Calculated properties

[PBEsol+DMFT] orthorhombic MnNb5 (Cmmm, #65): max. long-lived d moment (PM state) = 0.419 μB, maximum short-time (τ = 0) d-shell moment = 2.052 μB, mass enhancement factor = 1.192
[DFT (r2SCAN)] TiGeO4 (P21), 4 + 4 superlattice: volume per atom = 16.9 Å3/atom
[DFT-PBEsol] A15 niobium-tin (Pm-3n, #223) (remark: doubtful: the average over energy may be far from the value at the Fermi level itself, and can even change the other way): mean density of states in a window of roughly ±0.4 eV centred on E_F = 1.170 states/eV per atom
[rev-vdW-DF2] PbAt2, sheet, two layers, turned 180°, At over At: interlayer binding energy of the bilayer = 0.123 J/m2
[DFT-PBEsol] cubic PdYbSb (F-43m, #216): volume per atom = 23.0 Å3/atom [measured: volume = 22.58 Å³/atom (diffraction)]
[DFT (r2SCAN)] tetragonal PbSeS (P4/nbm, #125), (2+2) SL: volume per atom = 25.6 Å3/atom
[DFT (r2SCAN)] A15 NiV3: volume per atom = 12.5 Å3/atom
[r2SCAN+rVV10] monoclinic Ir4Ta2ScYSb4 (Pm, #6), (1+1) SL (remark: doubtful: it includes the strain energy of another functional's geometry): E_f = -0.88 eV per atom
[hybrid DFT (HSE06)] tetragonal ScYN2 (P4/mmm, #123), (3+3) SL: volume per atom = 13.0 Å3/atom
[RPA@PBEsol] L21 SnCo2Ti (remark: doubtful: it includes the strain energy of another functional's geometry): E_f = -0.38 eV per atom [measured: formation enthalpy = -154 kJ/mol (powder, 298 K, high-temperature direct synthesis calorimetry)]
[DFT (r2SCAN)] A15 niobium-germanium: volume per atom = 17.0 Å3/atom [measured: volume = 17.25 Å³/atom (diffraction)]
[hybrid DFT (HSE06)] orthorhombic Ag2AsPSe2 (Pmn21, #31), (2+2) SL (remark: doubtful: the average over energy may be far from the value at the Fermi level itself, and can even change the other way): mean density of states in a window of roughly ±0.4 eV centred on E_F = 0.073 states/eV per atom